At the BLYP level, eta-carbide-type Ti4Ni2O shows a bulk modulus of 156 GPa.
At the RPA level, YbTe (Fm-3m) (on the r2SCAN+rVV10 structure) shows a bulk modulus of 45 GPa. Experiment gives it a bulk modulus of 46 GPa (298 K).
At the LDA level, beryllium aluminum silicate (Be3Al2Si6O18) (P6/mcc) shows a bulk modulus of 186 GPa. Measurements on Be3Al2Si6O18 (P6/mcc) find a bulk modulus of 180 GPa (beryl, hexagonal, single crystal, single-crystal elasticity measurement).
According to HSE06, xenotime-type lutetium phosphate has a bulk modulus of 153 GPa. Experiment gives LuPO4 (I41/amd) a bulk modulus of 184 GPa (powder, high-pressure X-ray diffraction).
According to r²SCAN, Reuss's bound at 300 K, scheelite-type PbWO4 (I41/a) has a bulk modulus of 70 GPa. As measured, it has a bulk modulus of 66 GPa (powder, equation of state fitted to measured pressure-volume data).
According to r²SCANh, delta-hafnium nitride has a bulk modulus of 290 GPa. Experiment gives HfN (Fm-3m) a bulk modulus of 260 GPa.
According to LDA, NaMgF3 (Pnma) has a bulk modulus of 85 GPa. When NaMgF3 (Pnma) is measured, the bulk modulus is 75.7 GPa (orthorhombic perovskite, single crystal, 298 K, adiabatic).
According to HSE06+D3, EuIrGe3 (I4mm) has a bulk modulus of 113 GPa. Measurements on it find a bulk modulus of 101.4 GPa (powder, synchrotron XRD in neon).
At the r²SCAN, Reuss's bound at 300 K level, α-gadolinium shows a bulk modulus of 37 GPa. Measurements on it find a bulk modulus of 39 GPa.
According to RPBE, Reuss's bound, as under hydrostatic pressure, CeRhAs (Pnma) has a bulk modulus of 86 GPa. Experiment gives it a bulk modulus of 70 GPa (250 K, synchrotron powder XRD in a diamond anvil cell to 2.5 GPa).
According to HSE06+D3, rock-salt NaF (Fm-3m) has a bulk modulus of 58 GPa. Measurements on NaF (Fm-3m) find a bulk modulus of 46.48 GPa (298 K, isothermal).
According to PET-OMAD, Reuss's bound at 300 K, on a structure that the potential relaxed and DFT didn't, CsCl-type cesium bromide has a bulk modulus of 12 GPa. Experiment gives it a bulk modulus of 15.93 GPa (cesium chloride, single crystal, from stiffness constants).
At the r²SCAN+rVV10 level, CuCrO2 (R-3m) shows a bulk modulus of 177 GPa. Measurements on it find a bulk modulus of 156.7 GPa (powder, high-pressure X-ray diffraction).
According to vdW-DF2, permingeatite (Cu3SbSe4) has a bulk modulus of 46 GPa.
At the PET-OMat, Reuss's bound at 300 K, on a structure that the potential relaxed and DFT didn't level, hcp holmium shows a bulk modulus of 36 GPa. Experiment gives Ho (P63/mmc) a bulk modulus of 39.6 GPa.
At the r²SCAN+rVV10 level, cubic strontium titanate shows a bulk modulus of 194 GPa. Measurements on it find a bulk modulus of 177 GPa (cubic perovskite, 298 K).
At the vdW-DF3-opt2 level, triiron silicide (Fe3Si) (Fm-3m) shows a bulk modulus of 226 GPa.
At the LDA level, LaRu4P12 (Im-3) shows a bulk modulus of 186 GPa. In experiments on it, the bulk modulus is 172 GPa (filled skutterudite).
According to RPBE, NiSO4·H2O (C2/c) has a bulk modulus of 51 GPa. Measurements on NiSO4·H2O (C2/c) find a bulk modulus of 63.4 GPa (single crystal, single-crystal XRD in a diamond-anvil cell to 2.3 GPa).
According to r²SCAN+U, Reuss's bound at 300 K, fluorite uranium dioxide has a bulk modulus of 193 GPa. Measurements on it find a bulk modulus of 212 GPa (cubic, 293 K, polycrystal average from single-crystal data).
According to optB88-vdW, stibnite Sb2S3 (Pnma) has a bulk modulus of 29 GPa. In experiments on it, the bulk modulus is 27.2 GPa (300 K, synchrotron powder XRD).
At the optB86b-vdW level, kagome-staircase nickel orthovanadate shows a bulk modulus of 139 GPa. Measurements on Ni3V2O8 (Cmce) find a bulk modulus of 139 GPa (kagome staircase, orthorhombic, 298 K, third-order Birch-Murnaghan fit, hydrostatic data up to 7.6 GPa, synchrotron powder XRD).
According to RPA, monoclinic sodium nickel oxide (using the r2SCAN+U-optimized structure) has a bulk modulus of 124 GPa. As measured, NaNiO2 (C2/m) has a bulk modulus of 119.6 GPa (monoclinic Jahn-Teller distorted layered, 290 K, high-pressure neutron powder diffraction).
At the LAK level, YAB (YAl3(BO3)4) (R32) shows a bulk modulus of 205 GPa.
At the r²SCAN, Reuss's bound at 300 K level, titanium tin carbide MAX phase shows a bulk modulus of 139 GPa. When it is measured, the bulk modulus is 152 GPa (211 MAX phase, hexagonal, powder, 300 K, high-pressure synchrotron XRD in DAC).
At the r²SCAN+D3 level, rock-salt cesium hydride shows a bulk modulus of 10 GPa. When CsH (Fm-3m) is measured, the bulk modulus is 8 GPa (NaCl structure).
At the r²SCAN+rVV10 level, ε-cobalt monosilicide shows a bulk modulus of 251 GPa. As measured, CoSi (P213) has a bulk modulus of 207 GPa.
At the SCAN, Reuss's bound, as under hydrostatic pressure level, dicalcium cuprate (Ca2CuO3) (Immm) shows a bulk modulus of 122 GPa.
According to HSE06+D3, B2 YMg (Pm-3m) has a bulk modulus of 47 GPa. In experiments on YMg (Pm-3m), the bulk modulus is 42 GPa (Voigt average from measured stiffnesses).
At the revTPSS level, eulytine-type bismuth germanate shows a bulk modulus of 52 GPa.
According to revPBE, nickel orthosilicate spinel has a bulk modulus of 185 GPa. In the lab, it shows a bulk modulus of 214 GPa (γ (spinel), 298 K, isothermal).
According to r2SCAN, gray tin (tin) has a bulk modulus of 43 GPa. Experimentally, it has a bulk modulus of 43 GPa (diamond cubic (alpha)).